{"formula": "SSn6", "sg": "P-31c", "case": "ε_biax = +0.5% in the (0001) plane", "xc": "rev-vdW-DF2", "volume [Å³ per atom]": 26.5}
{"formula": "LuO7ScSi2", "sg": "C2", "xc": "MACE-MPA-0 (machine-learned potential)", "volume [Å³ per atom]": 12.3}
{"formula": "Cl3K2Na", "sg": "P-3m1", "case": "ε_biax = -1.2% in the (0001) plane", "xc": "DFT-PBE", "volume [Å³ per atom]": 28.6}
{"formula": "K2NiF4-type distrontium ruthenate", "case": "uniaxial [100] strain of +1%", "xc": "DFT-PBE", "volume [Å³ per atom]": 14.0, "expt.": "unstrained Sr2RuO4 (I4/mmm): volume 13.64 Å³/atom (diffraction)"}
{"formula": "NbO8W3", "sg": "Cmmm", "xc": "DFT-PBEsol", "volume [Å³ per atom]": 11.2}
{"formula": "CdS2Zn", "sg": "P3m1", "case": "uniaxial [1-100] strain of -0.75%", "xc": "Stillinger-Weber (force field)", "volume [Å³ per atom]": 22.1}
{"formula": "L12 AgPt3", "sg": "Pm-3m", "case": "ε_biax = +1% in the (110) plane", "xc": "PET-OMat-S (machine-learned potential)", "volume [Å³ per atom]": 16.1, "expt.": "unstrained AgPt3 (Pm-3m): volume 14.83 Å³/atom (diffraction)"}
{"formula": "CNNbTa", "sg": "P3m1", "case": "ε_biax = +2.4% in the (11-20) plane", "xc": "DFT-PBEsol", "volume [Å³ per atom]": 13.6}
{"formula": "silver gallium telluride", "sg": "Pmn2_1", "xc": "PET-OMat-S (machine-learned potential)", "volume [Å³ per atom]": 32.1, "expt.": "AgGaTe2 (I-42d): volume 29.51 Å³/atom (diffraction)"}
{"formula": "ScGeSe2I", "sg": "I-4m2", "case": "-0.8% biaxial strain in the (001) plane", "xc": "DFT-PBEsol", "volume [Å³ per atom]": 29.1}
{"formula": "TiNiGe", "sg": "Pnma", "xc": "PET-OMAD-S (machine-learned potential)", "volume [Å³ per atom]": 13.5}
{"formula": "YScAlN3", "sg": "Amm2", "xc": "DFT-PBEsol", "volume [Å³ per atom]": 11.7}
{"formula": "HfN2W", "sg": "P-6m2", "xc": "PET-OMat-S (machine-learned potential)", "volume [Å³ per atom]": 11.0}
{"formula": "CuPt-ordered AsIn2P", "xc": "GFN1-xTB (tight binding)", "volume [Å³ per atom]": 27.2}
{"formula": "yttrium nickel borocarbide", "sg": "I4/mmm", "xc": "DFT-PBE", "volume [Å³ per atom]": 10.9}
{"formula": "ZrGe3O8", "sg": "C2/m", "xc": "DFT-PBEsol", "volume [Å³ per atom]": 10.2}